SrLaGa4 in P6/mmm; r²SCAN; energy of formation -0.7 eV per atom
Zn15PtO16 in Cm; r²SCAN; volume 12 Å³ per atom
AlSn15O32 in Fmmm; GGA-PBEsol; bulk modulus 190 GPa
Y4AsTe3 in Cmmm; GGA-PBEsol; surface energy of the lowest termination of the easiest face 0.35 J/m²; work function of the lowest termination of the easiest face 3.10 eV
Zr2Cr4Si5 in Ibam; r²SCAN; energy of formation -0.5 eV per atom
HoFe2Ge2 in I4/mmm; r²SCAN (remark: 4f moments left out); largest atomic moment 2.76 μB; magnetisation 0.75 T; size of the spin polarisation at Fermi level 4 %; lead of parallel spins over the best other order 34 meV per magnetic atom [expt.: saturation moment per atom = 1.94 μB (along c, 2 K, SQUID magnetisation at 55 kOe)]
bismuth orthoborate in P21/c; HSE06 with spin-orbit coupling where it matters, over all directions; mean electron mass 3.66 electron masses
Ag2TaNbO6 in P4/mmm; HSE; energy of formation -2.0 eV per atom